Simulation summary

Calculations on orthorhombic tridymite (silica) (space group #20) (-1% uniaxial strain along [001]) with LDA yield an average volume per atom of 14.6 Å³ per atom. Experiment gives unstrained SiO2 (C2221) a volume of 15.08 Å³/atom (diffraction).

Calculations on Zn6S2TeSe3 (space group #1) (+1.5% uniaxial strain along [001], other dimensions held) with Stillinger-Weber (force field) yield a strain-induced change in total energy of 2.039 meV/atom and a stress along the uniaxial loading direction (positive for tension) of 1.886 GPa.

Calculations on half-Heusler TiPtSn (space group F-43m) with PBEsol yield an average volume per atom of 19.4 Å³ per atom. Experiment gives it a volume of 19.48 Å³/atom (diffraction).

With PBEsol, we obtain for HgInBr (space group #216) an isotropic Poisson ratio (VRH) of 0.464.

With PET-MAD-S 1.6 (machine-learned potential), we obtain for InPbSb (space group P63mc) a polycrystalline shear modulus in the Voigt-Reuss-Hill approximation of 17.59 GPa, a VRH Young's modulus of 44.94 GPa, a second-order elastic constant C11 of 56.03 GPa, a second-order elastic constant C12 of 25.82 GPa, a second-order elastic constant C13 of 24.19 GPa and a second-order elastic constant C33 of 44.60 GPa.

With PET-OMat-S (machine-learned potential), we obtain for Hg3Zn5S8 (space group P3m1) an average volume per atom of 22.6 Å³ per atom.

Calculations on GeO2 (space group C2/m) with HSE06 yield a theoretical lowest direct bandgap of 4.369 eV. When GeO2 (rutile, P42/mnm) is measured, the band gap is 4.68 eV.

Calculations on LiCuS (space group P-6m2) with r2SCAN0 yield a theoretical lowest direct bandgap of 2.868 eV.

Calculations on MgCd2SSe2 (space group #71) with r2SCAN+D3(BJ) yield a theoretical bandgap energy of 0.71 eV.

With PBEsol, we obtain for SnHg2MgTe4 (space group I-4) (remark: doubtful) a one-third of the trace of the high-frequency dielectric tensor of 11.81 and an isotropically averaged refractive index n(λ → ∞) of 3.437.

With HSE06, we obtain for TiFeO3 (space group Amm2) a highest spin magnetic moment among all atomic sites of 3.515 Bohr magnetons. Experimentally, TiFeO3 (R-3) has an ordered moment of 4 μB (for Fe, approximate, neutron diffraction).

With HISS, we obtain for strontium thioaluminate (space group #97) a second-order elastic constant C13 of 19.20 GPa, a second-order elastic constant C33 of 134.1 GPa, a second-order elastic constant C44 of 25.26 GPa, an isotropic Poisson ratio (VRH) of 0.240, a longitudinal acoustic velocity (polycrystalline average) of 5.185 km s⁻¹ and a transverse acoustic velocity vT in polycrystalline form of 3.034 km s⁻¹.